Computed values

## Li1 Mg1 Pd1 Sn1 [F-43m]
PBEsol results
average DOS within approximately ±0.2 eV of the Fermi level: 0.267 states/eV per atom
mean Fermi speed: 9.768 10⁵ m/s
isotropic shear modulus μ (Hill approximation): 41.64 GPa
polycrystalline Young's modulus (Hill): 107.1 GPa
elastic stiffness coefficient c11: 108.9 GPa
elastic stiffness coefficient c12: 70.78 GPa

## Cu2 Ga1 Ta1 [Fm-3m]
WC results
remark: doubtful
average DOS within approximately ±0.2 eV of the Fermi level: 0.484 states/eV per atom

## C15 HfNi2 [Fd-3m]
PBE results
average DOS within approximately ±0.2 eV of the Fermi level: 0.628 states/eV per atom

## Ca1 Sb2 Zn2 [P-3m1], pressure: 1.5 GPa
PBEsol results
average DOS within approximately ±0.2 eV of the Fermi level: 0.050 states/eV per atom

## La1 Mg2 [Fd-3m]
PBEsol results
average DOS within approximately ±0.2 eV of the Fermi level: 0.928 states/eV per atom

## Ag [Fm-3m], -3% biaxial strain in the (001) plane, other dimensions held
PBEsol results
average DOS within approximately ±0.2 eV of the Fermi level: 0.252 states/eV per atom
mean Fermi speed: 14.46 10⁵ m/s
direction-averaged ωp: 9.450 eV
Drude plasma frequency for light polarized in the basal plane: 9.449 eV
ħω_p,c: 9.453 eV
product of resistivity and electron mean free path, averaged over directions: 8.064 10⁻¹⁶ Ω m²
expt.: unstrained Ag (Fm-3m): plasma energy = 9.2 eV (Drude fit with constant interband permittivity), plasma energy = 9.1 eV (300 K, infrared Drude fit), plasma energy = 8.9 eV (Drude fit to optical data)

## Mo1 Ta1 W1 [P3m1]
optB88-vdW results
average DOS within approximately ±0.2 eV of the Fermi level: 0.484 states/eV per atom
mean Fermi speed: 7.218 10⁵ m/s

## tetragonal yttrium dicarbide [I4/mmm]
LDA results
average DOS within approximately ±0.2 eV of the Fermi level: 0.245 states/eV per atom
mean Fermi speed: 9.773 10⁵ m/s

## As1 Nb1 Si1 [P4/nmm], -3.6% biaxial (001) strain at constant perpendicular cell length
PBE results
average DOS within approximately ±0.2 eV of the Fermi level: 0.188 states/eV per atom
ΔE vs. the undeformed cell: 55.66 meV atom⁻¹
mean biaxial stress (tension positive): -16.32 GPa

## Ag2 Cd1 Y1 [Fm-3m]
r2SCAN results
average DOS within approximately ±0.2 eV of the Fermi level: 0.620 states/eV per atom
mean Fermi speed: 5.559 10⁵ m/s

## C15 Au2Bi, pressure: 4 GPa
PBEsol results
average DOS within approximately ±0.2 eV of the Fermi level: 0.222 states/eV per atom
isotropic shear modulus μ (Hill approximation): 34.07 GPa
polycrystalline Young's modulus (Hill): 94.75 GPa
elastic stiffness coefficient c11: 180.4 GPa
elastic stiffness coefficient c12: 125.9 GPa
elastic stiffness coefficient c44: 39.58 GPa

## L11 PtCu
PBE results
average DOS within approximately ±0.2 eV of the Fermi level: 0.428 states/eV per atom
mean Fermi speed: 7.389 10⁵ m/s

## Ta1 W2 [P-3m1]
PBE results
average DOS within approximately ±0.2 eV of the Fermi level: 0.442 states/eV per atom
direction-averaged ωp: 7.129 eV
Drude plasma frequency for light polarized in the basal plane: 7.104 eV
ħω_p,c: 7.179 eV
product of resistivity and electron mean free path, averaged over directions: 8.904 10⁻¹⁶ Ω m²
ρλ figure of merit for basal-plane transport: 8.995 10⁻¹⁶ Ω m²

## B11 ZrAg [P4/nmm], +3.6% strain along [110], no Poisson relaxation
LDA (VWN) results
average DOS within approximately ±0.2 eV of the Fermi level: 0.584 states/eV per atom
mean Fermi speed: 4.602 10⁵ m/s

## ZrF2 [I4/mmm]
r2SCAN results
average DOS within approximately ±0.2 eV of the Fermi level: 0.663 states/eV per atom
mean Fermi speed: 2.707 10⁵ m/s
direction-averaged ωp: 3.473 eV
Drude plasma frequency for light polarized in the basal plane: 2.318 eV
ħω_p,c: 5.044 eV
product of resistivity and electron mean free path, averaged over directions: 12.66 10⁻¹⁶ Ω m²

## Cu3Au-type ZrIr3
RPBE+SOC results
average DOS within approximately ±0.2 eV of the Fermi level: 0.681 states/eV per atom
mean Fermi speed: 4.983 10⁵ m/s

## Al1 P1 Pt5 [P4/mmm], same cell size and shape as Pt5InP
optB88-vdW results
average DOS within approximately ±0.2 eV of the Fermi level: 0.195 states/eV per atom

## Ag1 Al3 [Cmmm]
PBE results
average DOS within approximately ±0.2 eV of the Fermi level: 0.358 states/eV per atom

## B2 CoAl [Pm-3m], -1.5% biaxial strain in the (001) plane
rVV10 results
average DOS within approximately ±0.2 eV of the Fermi level: 0.440 states/eV per atom
mean Fermi speed: 2.840 10⁵ m/s
direction-averaged ωp: 3.983 eV
Drude plasma frequency for light polarized in the basal plane: 3.829 eV
ħω_p,c: 4.273 eV
product of resistivity and electron mean free path, averaged over directions: 15.93 10⁻¹⁶ Ω m²

## Ti2InC MAX phase, pressure: 10 GPa
PBEsol results
average DOS within approximately ±0.2 eV of the Fermi level: 0.295 states/eV per atom

## fcc aluminum, (001) plane strained biaxially by -1.5%
PBE results
average DOS within approximately ±0.2 eV of the Fermi level: 0.382 states/eV per atom
mean Fermi speed: 14.93 10⁵ m/s
direction-averaged ωp: 12.41 eV
Drude plasma frequency for light polarized in the basal plane: 12.31 eV
ħω_p,c: 12.61 eV
product of resistivity and electron mean free path, averaged over directions: 5.076 10⁻¹⁶ Ω m²
expt.: unstrained Al (Fm-3m): plasma energy = 15.1 eV (Drude plasma energy), plasma energy = 14.9 eV, product of resistivity and mean free path = 7.6 10⁻¹⁶ Ω m² (single crystal, by Fuchs' model, residual resistivity against thickness); unstrained Al (fcc, Fm-3m): plasma energy = 14.75 eV (optical)

## C1 Mo1 V1 W1 [P3m1]
r2SCAN results
average DOS within approximately ±0.2 eV of the Fermi level: 0.931 states/eV per atom
mean Fermi speed: 2.701 10⁵ m/s
direction-averaged ωp: 4.319 eV
Drude plasma frequency for light polarized in the basal plane: 5.170 eV
ħω_p,c: 1.585 eV
product of resistivity and electron mean free path, averaged over directions: 9.206 10⁻¹⁶ Ω m²

## Cu3Au-type PdCu3, (001) plane strained biaxially by +0.8%
WC results
average DOS within approximately ±0.2 eV of the Fermi level: 0.381 states/eV per atom

## HfZr3N4 [P-6m2]
LDA results
average DOS within approximately ±0.2 eV of the Fermi level: 0.281 states/eV per atom

## Al3 Ir1 [P6_3/mmc], (0001) plane strained biaxially by -1.5%
r2SCAN results
average DOS within approximately ±0.2 eV of the Fermi level: 0.202 states/eV per atom
ΔE vs. the undeformed cell: 9.954 meV atom⁻¹
mean biaxial stress (tension positive): -7.260 GPa

## C4 Nb2 Ta1 Ti1 [I-4m2]
RPBE results
average DOS within approximately ±0.2 eV of the Fermi level: 0.328 states/eV per atom

## Al1 Ir1 Ti2 [P4/mmm]
PBEsol results
average DOS within approximately ±0.2 eV of the Fermi level: 1.010 states/eV per atom
mean Fermi speed: 3.105 10⁵ m/s

## RuWN [P4/nmm]
r2SCAN results
average DOS within approximately ±0.2 eV of the Fermi level: 0.651 states/eV per atom
direction-averaged ωp: 5.939 eV
Drude plasma frequency for light polarized in the basal plane: 6.816 eV
ħω_p,c: 3.592 eV
product of resistivity and electron mean free path, averaged over directions: 7.620 10⁻¹⁶ Ω m²
ρλ figure of merit for basal-plane transport: 5.915 10⁻¹⁶ Ω m²

## hexagonal rhenium diboride, -0.5% uniaxial deformation along [0001]
PBE results
average DOS within approximately ±0.2 eV of the Fermi level: 0.214 states/eV per atom
ΔE vs. the undeformed cell: 0.698 meV atom⁻¹
applied uniaxial stress (σ > 0 for tension): -5.018 GPa

## CaF2-type cobalt disilicide
LDA results
average DOS within approximately ±0.2 eV of the Fermi level: 0.332 states/eV per atom
mean Fermi speed: 7.686 10⁵ m/s
direction-averaged ωp: 6.577 eV
product of resistivity and electron mean free path, averaged over directions: 9.079 10⁻¹⁶ Ω m²
expt.: plasma energy = 5.8 eV (optical)

## Al1 Cu1 [P3m1]
PBEsol results
average DOS within approximately ±0.2 eV of the Fermi level: 0.293 states/eV per atom
mean Fermi speed: 7.875 10⁵ m/s
direction-averaged ωp: 6.873 eV
Drude plasma frequency for light polarized in the basal plane: 6.852 eV
ħω_p,c: 6.916 eV
product of resistivity and electron mean free path, averaged over directions: 10.36 10⁻¹⁶ Ω m²

## Hf2Si [I4/mcm]
r2SCAN results
average DOS within approximately ±0.2 eV of the Fermi level: 0.342 states/eV per atom
direction-averaged ωp: 3.553 eV
Drude plasma frequency for light polarized in the basal plane: 2.778 eV
ħω_p,c: 4.737 eV
product of resistivity and electron mean free path, averaged over directions: 20.79 10⁻¹⁶ Ω m²
ρλ figure of merit for basal-plane transport: 31.57 10⁻¹⁶ Ω m²